Ce4Pd10In21 (C2/m): theory against experiment

Volume. Calculations give 21.54 Å³/atom with DFT-r2SCAN. Experiment gives 21.08 Å³/atom (diffraction).